First-principles data

When W2N [I4_1/amd, no. 141] (using the Ti2N cell parameters) is calculated with LDA (VWN), the density of states within about 0.2 eV of the Fermi energy is 0.685 states/eV per atom.

When Cd2AsI [R3m, no. 160] is calculated with HSE06, the theoretical minimum direct band gap is 0.549 eV.

When HfTaNb2C4 [C2/m] (-1% biaxial strain in the (001) plane) is calculated with MACE-MPA-0 (machine-learned potential), the volume is 11 Å³/atom.

We ran PBE on zinc blende GaAs [F-43m, no. 216] and found that its bulk modulus is 57 GPa. In the lab, GaAs (F-43m) shows a bulk modulus of 75.4 GPa (single crystal, 298 K, from single-crystal elastic constants).

We ran WC on CaZn2P2 [P-3m1, no. 164] ([0001] axis strained uniaxially by -3%) and found that its theoretical minimum direct band gap is 0.712 eV.

When TiNiSi [F-43m] is calculated with PET-OMat-S (machine-learned potential), the Voigt–Reuss–Hill shear modulus is 90.33 GPa, the VRH-averaged elastic modulus E is 222.8 GPa, the elastic stiffness constant C11 is 256.9 GPa, the elastic stiffness constant C12 is 80.47 GPa, the elastic stiffness constant C44 is 91.76 GPa and the νH is 0.233.

When SiGe [P-6m2] (-1% biaxial strain in the (10-10) plane) is calculated with GFN1-xTB (tight binding), the min. optical phonon freq. at Γ (imag. as negative) is 59.70 cm⁻¹.

When Ba2ZrSnO6 [P4/mmm] is calculated with PET-MAD-S 1.6 (machine-learned potential), the volume is 14 Å³/atom.

We ran PBEsol on Co2HfPt2 [I4/mmm, no. 139] and found that its density of states within about 0.2 eV of the Fermi energy is 0.863 states/eV per atom, its spin polarization around the Fermi energy is -49.52 % and its largest local magnetic moment (spin contribution) is 1.611 Bohr magnetons.

When ordered Sn0.375Ge0.625 [Pm, no. 6] (shear strain of +1.5% between the [100] and [010] directions) is calculated with PBEsol, the strain energy is 0.496 meV per atom and the σ_shear is 0.455 GPa.

We ran LDA on rock-salt SnSe [Fm-3m] (on the lattice of PbSe) and found that its longitudinal sound velocity vl (polycrystalline) is 3.813 km/s, its polycrystalline transverse sound velocity is 2.251 km/s and its elastic Debye temperature θD is 243.9 K. Measurements on unstrained SnSe (Pnma) find a longitudinal speed of sound of 2730 m/s, or 2.73 km/s (ultrasonic pulse echo), a transverse speed of sound of 1250 m/s (ultrasonic pulse echo) and a Debye temperature of 142 K (300 K, from elastic constants, from measured mean sound velocity, ultrasonic pulse-echo).

We ran PBEsol on CuO [P4_2/mmc, no. 131] and found that its density of states within about 0.2 eV of the Fermi energy is 0.559 states/eV per atom, its average Fermi velocity is 2.971 10⁵ m/s, its Voigt–Reuss–Hill shear modulus is 22.12 GPa, its VRH-averaged elastic modulus E is 63.50 GPa, its elastic stiffness constant C11 is 219.4 GPa and its elastic stiffness constant C12 is 88.98 GPa. In experiments on CuO (C2/c), the shear modulus is 47 GPa (polycrystal, measured elastic data extrapolated to full density) and the Young's modulus is 125 GPa (polycrystal, measured elastic data extrapolated to full density).

When SnSe2 [Ibam, no. 72] ([100] axis strained uniaxially by +1%) is calculated with r2SCAN+D3(BJ), the longest Se bond length in the first coordination shell is 2.553 Å.

When VMoP2 [P-6m2, no. 187] is calculated with PBE, the volume is 14 Å³/atom.

We ran PBE+D3(BJ) on W3VS2Se6 [Pm] and found that its density of states within about 0.4 eV of the Fermi energy is 0.259 states/eV per atom.

When rutile HfO2 (biaxial ε∥ = +1.6%, (001) plane) is calculated with LDA, the hole effective mass mh* harmonically averaged over directions is 2.043 m_0, the strain energy is 7.039 meV per atom and the average in-plane stress (tensile positive) is 6.111 GPa.

When cubic PbHfO3 [Pm-3m, no. 221] (12 GPa) is calculated with PET-OMAD-S (machine-learned potential), the volume is 13 Å³/atom. In the lab, PbHfO3 (Pbam) at ambient pressure shows a volume of 13.97 Å³/atom (diffraction).

When CdIn4As4S [R3m] is calculated with MACE-MPA-0 (machine-learned potential), the enthalpy of formation is -0.3 eV per atom.

When TiSiC2 [P63mc] is calculated with PBE, the enthalpy of formation is -0.1 eV per atom.

We ran GFN1-xTB (tight binding) on ordered Sn0.125Si0.875 [R3, no. 146] and found that its volume is 21 Å³/atom.

When RbPbI2Br [P4/mmm, no. 123] is calculated with PBE, the hole effective mass mh* harmonically averaged over directions is 0.160 m_0.

When Al12PbSn [P4/mmm, no. 123] (6 GPa) is calculated with optB86b-vdW (remark: doubtful), the density of states within about 0.4 eV of the Fermi energy is 0.569 states/eV per atom.

We ran LAK on Cr2In [I4/mmm, no. 139] and found that its density of states within about 0.2 eV of the Fermi energy is 0.744 states/eV per atom and its average Fermi velocity is 3.531 10⁵ m/s.

We ran GW (G0W0 from PBE) on K2PdC2 [P-3m1, no. 164] (biaxial ε∥ = -2.25%, (10-10) plane) and found that its theoretical minimum direct band gap is 1.820 eV. As measured, unstrained K2PdC2 (P-3m1) has a smallest direct gap of 2.55 eV (powder, diffuse reflectance).

We ran LDA on ordered Hg0.5Zn0.5Te [R3m, no. 160] and found that its min. optical phonon freq. at Γ (imag. as negative) is 27.89 cm⁻¹.

We ran r2SCAN on ordered Ta0.5Nb0.5 [P4/nmm, no. 129] and found that its enthalpy of formation is 0.0 eV per atom.

When In5Ga3Se5S3 [Pm, no. 6] is calculated with r2SCAN+rVV10, the hole effective mass mh* harmonically averaged over directions is 0.301 m_0.

We ran PBEsol on ordered Cd0.5Zn0.5Te [R3m, no. 160] (biaxial ε∥ = +2%, (0001) plane) and found that its hole effective mass mh* harmonically averaged over directions is 0.193 m_0.

When 1T-HfS2 [P-3m1] (-3% biaxial strain in the (0001) plane) is calculated with PBE+D3(BJ), the lattice strain perpendicular to the (0001) planes is 1.009 %.

We ran PBE0 on La4LuSc3O12 [P-1, no. 2] (shear strain of +3% between the [010] and [100] directions) and found that its theoretical bandgap energy is 6.6 eV.

When ZrHf2O6 [C222, no. 21] (using the GeHf2O6 cell parameters) is calculated with PBEsol, the average distance from each atom to its closest neighbor is 1.895 Å and the mean bond length between the Zr site and its 4 nearest neighbours is 1.911 Å.

We ran GLLB-SC on NaInTe2 [I4/mcm, no. 140] (0.5 GPa) and found that its theoretical minimum direct band gap is 1.635 eV.